DFT results

| Compound | Symmetry | System | Theory | Remark | Result | expt. |
|---|---|---|---|---|---|---|
| YBiV2O8 | I-4m2 | - | GW (G0W0 from PBEsol) | - | calculated minimum vertical band gap 4.735 eV | Bi0.5Y0.5VO4 (alloy, I41/amd): band gap 2.7 eV (diffuse reflectance onset) |
| PbH4 | Cmcm | - | DFT-PBEsol | - | formation energy 0.1 eV/atom | - |
| Cu3Ir | Cmmm | P = 4 GPa | DFT-PBEsol | - | average DOS within approximately ±0.2 eV of the Fermi level 0.541 states/eV per atom; ⟨vF⟩ 5.179 10⁵ m/s | - |
| rhombohedral molybdenum disulfide | - | -1.5% isotropic strain within the (0001) plane | GFN1-xTB (tight binding) | doubtful: it relaxed to a cell whose proportions differ from the given one's by over 8% | calculated VBM–CBM gap 1.3 eV | - |
| fluorite-type lutetium dihydride | Fm-3m | - | DFT (LDA) | - | average DOS within approximately ±0.2 eV of the Fermi level 0.193 states/eV per atom; ⟨vF⟩ 7.103 10⁵ m/s | - |
| sodium orthothioborate (Na3BS3) | C2/c | shear strain of +3% between the [001] and [010] directions | DFT (LDA) | - | energy difference ΔE with respect to the unstrained lattice 0.657 meV/atom; τ 0.379 GPa | - |
| α-pentatantalum trisilicide | - | -0.8% isotropic strain within the (001) plane | DFT-PBEsol | - | calculated VBM–CBM gap 0.0 eV | unstrained Ta5Si3 (I4/mcm): band gap 0 eV (metallic, no gap) |
| cubic strontium hafnate | Pm-3m | - | LAK | without LO-TO splitting | highest-frequency Γ mode without LO–TO splitting 577 1/cm | - |
| Al3CuNi2 | P4mm | uniaxial strain ∥ [001]: +1.6% | PW91 | - | average volume per atom 13 A^3/atom | - |
| Na5PF2 | P4/mmm | - | PBE+D3(BJ) | - | calculated VBM–CBM gap 0.0 eV | - |
| Al5AgMoW | P4/mmm | - | optB88-vdW | - | average volume per atom 16 A^3/atom | - |
| Ni2PtGeSi2 | Pm | keeping the CoNi2GeSi2 lattice | SCAN | - | average DOS within approximately ±0.4 eV of the Fermi level 0.242 states/eV per atom | - |
| trigonal Se | P3221 | +2% uniaxial strain along [0001], other dimensions held | HSE06@PBE | - | calculated minimum vertical band gap 0.871 eV | unstrained Se (P3221): smallest direct gap 1.95 eV (at an unstated temperature) |
| orthorhombic ZnGeN2 | Pna21 | +2.4% biaxial strain in the (010) plane, other dimensions held | DFT-PBE | - | calculated minimum vertical band gap 1.357 eV | unstrained ZnGeN2 (Pna21): band gap 3.4 eV (direct) |
| Pb4SSe2Te | Pmmm | - | DFT (LDA) | - | arithmetic mean of the Voigt and Reuss shear moduli 32.68 GPa; VRH-averaged elastic modulus E 82.52 GPa; Poisson's ratio (Hill) 0.263; isotropic aggregate VP 3.431 km/s; aggregate shear-wave velocity VS 1.947 km/s; θD from the mean sound velocity 213.3 K | - |
| InBAsSb | R3m | - | DFT (LDA) | - | bulk modulus K 73 GPa | - |
| wurtzite AlAs | P63mc | -3.6% uniaxial strain along [11-20], other dimensions held | HSE06@PBE | - | calculated minimum vertical band gap 2.590 eV | unstrained AlAs (F-43m): smallest direct gap 3.02 eV |
| PdCo2 | Immm | - | PW91 | - | average DOS within approximately ±0.2 eV of the Fermi level 1.104 states/eV per atom; ⟨vF⟩ 2.887 10⁵ m/s; spin polarization P close to the Fermi level -76.23 %; max. atomic spin moment ms 1.802 Bohr magnetons | - |
| Ru3Pt | Pm-3m | on the lattice of Fe3Pt | DFT-PBEsol | - | average DOS within approximately ±0.2 eV of the Fermi level 0.853 states/eV per atom; ⟨vF⟩ 6.952 10⁵ m/s | - |
| Ga2PAs | Cmm2 | uniaxial strain ∥ [100]: -1% | DFT-PBEsol | - | calculated VBM–CBM gap 1.1 eV | unstrained Ga2PAs (alloy, F-43m): band gap 2.0 eV (300 K) |
| cubic CsO4Cl | F-43m | +3.6% biaxial strain in the (111) plane, other dimensions held | SevenNet-l3i5 (machine-learned potential) | - | energy difference ΔE with respect to the unstrained lattice 3.745 meV/atom; ⟨σ∥⟩ (tension positive) 0.675 GPa | - |
| NiMnH4 | P4/mmm | - | DFT-PBEsol | doubtful: a reported test of magnetic order or of stability may not show what is said of it | magnetic moment 0.4 μB per atom | - |
| AlInO3 | R3c | +0.5% isotropic strain within the (0001) plane | DFT-PBE | - | energy difference ΔE with respect to the unstrained lattice 0.616 meV/atom; ⟨σ∥⟩ (tension positive) 2.158 GPa | - |
| Ga | I-43d | +1% biaxial strain in the (111) plane, other dimensions held | DFT (r2SCAN) | - | mean nearest-neighbour (NN) spacing 2.805 Å; shortest Ga nearest-neighbour distance 2.805 Å; maximum distance from Ga to its first-shell neighbors 2.824 Å | - |